Calculated properties

2H-TaS2 by r2SCAN meta-GGA (remark: doubtful: the average over energy may be far from the value at the Fermi level itself, and can even change the other way) => electronic density of states near the Fermi level (within about 0.2 eV) 0.757 states/eV per atom
D019 MoCo3 by DFT (PBEsol) => atomic volume 11.1 Å3/atom; vs observed: volume = 11.69 Å³/atom (diffraction)
Zn5CdSnO8 (space group Immm) by AM05 => formation energy from the elements -1.35 eV atom⁻¹
Ti6N5 (space group C2/m) by r2SCAN meta-GGA => separation of the closest pair of atoms 2.015 Å
SnGe (space group P-6m2), neutral Ge-on-Sn antisite (Ge_Sn) (site 1 of 3), 36-atom cell, Ge-rich by r2SCAN meta-GGA => E_form 0.22 eV
RhAsSe (space group P213) by r2SCAN meta-GGA => atomic volume 17.7 Å3/atom
Ag2GeSbS4 (space group Pmn21) by r2SCAN meta-GGA => a-axis lattice constant 9.750 Å, cell length b 6.199 Å, lattice constant c 5.974 Å
MgHgI2, (11-20) film, about 8 Å thick (on the ordered crystal's own axes) by r2SCAN+D3(BJ) => EA 2.92 eV
Ruddlesden-Popper Ba2ZrO4 by HSE06 hybrid DFT => calculated maximum gap around the Fermi energy 4.623 eV, calculated energy gap between occupied and unoccupied states 4.623 eV
ZrTi6Ge4 (space group R-3m) by r2SCAN+SOC => electronic density of states near the Fermi level (within about 0.4 eV) 0.902 states/eV per atom
Ba2TiSnO6 (space group Fm-3m), K on the Ba site (K_Ba), 1 in 8 by DFT-LDA => substitution energy E_sub 4.64 eV
(10-10) CsMgBr3 surface (space group P63/mmc), 19.6 Å film by PBEsol+D3(BJ) => γ_surf 0.28 J/m²
Rb2CuF5 (space group P4/mmm), Cl substituting for F (5-fold site), 1 in 20 by PBEsol+SOC (remark: doubtful: the moment doesn't fit the electron count, so bands are partly filled on this k-mesh) => total magnetic moment per cell 3.676 μB, largest on-site spin moment 0.993 μB, maximum absolute local orbital moment 0.089 μB
Sr2Ag2PBi (space group P3m1), (11-20) surface, 9.3 Å film by DFT (PBEsol) => γ_surf 0.60 J/m²
(10-10) Fe5Si surface (space group P-3m1), 13.6 Å film by EV93 => electronic density of states near the Fermi level (within about 0.2 eV) 0.783 states/eV per atom, DOS spin polarization near EF -29.12 %, largest on-site spin moment 2.708 μB
Hg2Zn3Se5 (space group Cm), Cd on the Zn site (Cd_Zn) (site 1 of 3), 1 in 9 by BEEF-vdW => substitution energy E_sub 0.12 eV
PbHfO3 (space group C2/m), (110) surface, 3.7 Å film by DFT (PBEsol) => EA 2.03 eV
(10-10) Mg4IrRh3 surface (space group R-3m), 5.0 Å film by HSE06 hybrid DFT => electronic density of states near the Fermi level (within about 0.2 eV) 0.466 states/eV per atom
Ni6AgBi (space group P4/mmm) by PET-OMat-S (machine-learned potential) => atomic volume 13.1 Å3/atom
θ-CuGa2 (space group P4/mmm) by DFT (PBEsol) => electronic density of states near the Fermi level (within about 0.4 eV) 0.260 states/eV per atom
Ag3BiSe4 (space group I-42m), Mg on the Ag site (Mg_Ag) (site 1 of 2), 1 in 12 by r2SCAN meta-GGA => a-axis lattice constant 6.109 Å, lattice constant c 12.19 Å, average distance from the dopant site to its 4 nearest neighbors 2.600 Å, lattice volume change on a per-atom basis 0.359 %
(110) MnCoPtAl surface (space group F-43m), 6.3 Å film by LDA (VWN) (remark: doubtful: it includes the strain energy of another functional's geometry) => γ_surf 2.33 J/m²
CuHg2AlTe4 (space group Pmn21) by r2SCAN meta-GGA => a-axis lattice constant 8.821 Å, cell length b 7.714 Å, lattice constant c 7.325 Å
ZnO, As on the Zn site (As_Zn), 1 in 24 by HSE06 hybrid DFT => calculated maximum gap around the Fermi energy 2.047 eV, calculated energy gap between occupied and unoccupied states 0.000 eV; vs observed: undoped ZnO (P63mc): band gap = 3.25 eV (direct)